Simulation summary

According to HSE, RbAgZrTe₃ [P2₁/m] has a theoretical band gap of 0.64 eV.
At the GGA-PBE level, Ca₆LuPt₃ [P6₃mc] shows a density of 5.80 g/cm3, a ΔE vs. competing phases of 14 meV/atom, a cohesive energy (E_coh) of 3.96 eV atom⁻¹ and a density of states at the Fermi energy of 0.50 per eV per atom.
At the r²SCAN+U+rVV10 level, RbCrCl₃ [C2/c] shows a density of 3.12 g/cm3 and a ΔE vs. competing phases of -10 meV/atom.
At the r²SCAN+rVV10 level, Na2MnGe2Se6 [I4/mcm] shows an enthalpy of formation of -0.74 eV atom⁻¹.
According to r²SCAN, Mg2Ni6B [P4/mmm] has a largest local moment of 0.31 μB, a μ_0M_s of 0.08 T, a magnitude of the spin polarization at the Fermi level of 78 % and an energy by which FM order is favored over the best competing order of 4 meV per magnetic atom.
At the r²SCAN level, BaBeSiO₄ [Cm] shows an incompressibility of 96 GPa.
At the r²SCAN+rVV10 level, stannous chloride [Pmn2₁] shows an enthalpy of formation of -1.19 eV atom⁻¹. Experimentally, SnCl2 (Pnma) has a formation enthalpy of -325.1 kJ/mol, or -1.123 eV/atom (298 K, tabulated standard enthalpy of formation).
At the HSE level, KTlH₂S₂ [I4/m] shows a theoretical E_g^dir of 2.75 eV.